First-principles data

| crystal | symmetry | system | observed | theory | remark | result |
|---|---|---|---|---|---|---|
| cubic BeO | No. 223 | Cl replacing O (ClO), 1 out of 24 | undoped BeO (wurtzite, P63mc): band gap 10.6 eV | HSE06 hybrid DFT | - | calculated widest DOS gap near the Fermi level EF 6.074 eV; calculated occupied-unoccupied gap 0.000 eV |
| chalcopyrite-type CuPN2 | - | Sn replacing P (SnP), 1 out of 10 | - | DSH | doubtful | calculated widest DOS gap near the Fermi level EF 2.876 eV |
| orthorhombic Al2O3 | No. 60 | - | Al2O3 (α, R-3c): band gap 8.7 eV (single crystal) | evGW0@r2SCAN | - | calculated widest DOS gap near the Fermi level EF 8.958 eV; calculated occupied-unoccupied gap 8.958 eV |
| Mo2STe3 | - | Bi replacing Te (BiTe) (site 2 of 3) in a sheet, 1 out of 18 | - | HSE06 hybrid DFT | - | calculated widest DOS gap near the Fermi level EF 1.212 eV; calculated occupied-unoccupied gap 0.000 eV |